We ran revM06 on neutral interstitial hydrogen (H_i) in BeF3Rb (P212121, no. 19) (40-atom supercell) (remark: doubtful: differences from other cells or methods may come from unequal k-meshes, smearings or other settings) and found that its largest spin moment on one atom is 0.380 μB.
We ran PBEsol+U on a (10-10)-oriented Mn2O6Ti surface (P-31m, no. 162) (12.4 Å thick) (remark: not the ground state) and found that its largest spin moment on one atom is 2.961 μB.
When an iridium dopant on a niobium site (Ir_Nb) in wolframite-type scandium niobate (P2/c, no. 13) (on 1 of 4 sublattice sites) is calculated with DFT-HSE06 (remark: doubtful), the largest spin moment on one atom is 0.989 μB.
We ran DFT-PBEsol on a molybdenum dopant on a niobium site (Mo_Nb) in NbO5V (Pmn21, no. 31) (25% Mo-doped) (remark: doubtful: differences from other cells or methods may come from unequal k-meshes, smearings or other settings) and found that its largest spin moment on one atom is 0.403 μB.
We ran WC on lithium iron phosphate (LiFePO4) (Cmcm, no. 63) and found that its largest spin moment on one atom is 3.638 μB. Experimentally, LiFePO4 (olivine, orthorhombic, Pnma) has an ordered moment of 4.09 μB (for Fe, quoted from earlier work).
When haydeeite (Cl2Cu3H6MgO6) is calculated with WC, the largest spin moment on one atom is 0.627 μB.
We ran rVV10 on Br6ReTl2 (C2/m, no. 12) (remark: not the ground state) and found that its largest spin moment on one atom is 2.049 μB.
When O3ScV (Pnma, no. 62) is calculated with DFT-HSE06, the largest spin moment on one atom is 1.616 μB.
When P substituting for N in MnN (I4/mmm) (1 in 16) is calculated with HISS, the largest spin moment on one atom is 3.754 μB.
When a 2D sheet of ClS3Se8Zr6 (middle one of the dopant pairs) is calculated with DFT-HSE06, the largest spin moment on one atom is 0.022 μB.
We ran r2SCAN+D3(BJ) on a (100)-oriented Br5Cs2MoO surface (I4mm, no. 107) (3.7 Å thick) and found that its largest spin moment on one atom is 0.460 μB.
We ran DFT-PBEsol on CoLi6O4 (P42/nmc, no. 137) and found that its largest spin moment on one atom is 2.326 μB.
We ran optB86b-vdW+U on orthorhombic copper germanate (Pmma, no. 51) (remark: not the ground state) and found that its largest spin moment on one atom is 0.720 μB.
When FeIn2Se4 (I-4) is calculated with DFT-r2SCAN, the largest spin moment on one atom is 3.441 μB.
We ran HISS on MnGeO3 (C2/c) (remark: not the ground state) and found that its largest spin moment on one atom is 4.463 μB. Experiment gives it an ordered moment of 4.29 μB (for Mn, 4 K, neutron powder diffraction).
When a (111)-oriented I6Rb2Ru surface (Fm-3m, no. 225) (6.4 Å thick) is calculated with DFT-HSE06, the largest spin moment on one atom is 1.753 μB.
When a (010)-oriented O7Ti2V2 surface (P-1, no. 2) (5.0 Å thick) is calculated with r2SCAN+rVV10, the largest spin moment on one atom is 1.526 μB.
We ran HISS on CrGe2LiO6 (C2/c, no. 15) and found that its largest spin moment on one atom is 2.565 μB. Measurements on CrGe2LiO6 (P21/c) find an ordered moment of 2.33 μB (for Cr).
We ran DFT-PBEsol on a (110)-oriented Cl4F2Rb2V surface (C2/m, no. 12) (22.4 Å thick) and found that its largest spin moment on one atom is 0.763 μB.
When a (10-10)-oriented CuFe2Rh3 surface (P-3m1, no. 164) (3.6 Å thick) is calculated with DFT-PBEsol (remark: doubtful: the cell's symmetry or starting geometry may have kept it from a lower structure), the largest spin moment on one atom is 3.213 μB.
We ran DFT-r2SCAN on AgF6Ti (P-1, no. 2) and found that its largest spin moment on one atom is 0.647 μB.
We ran DFT (LDA) on the (110) surface of Sc3Co2Pd (P4/mmm) (6.7 Å film) and found that its largest spin moment on one atom is 0.009 μB.
We ran DFT (LDA) on a neutral germanium vacancy (V_Ge) (site 7 of 10) in Ge5Si2 (Cm, no. 8) (42-atom supercell) and found that its largest spin moment on one atom is 0.000 μB.
We ran MS-B86bl on the (001) surface of GdRuO4 (P21/c) (10.8 Å film) (remark: not the ground state; doubtful) and found that its largest spin moment on one atom is 6.817 μB.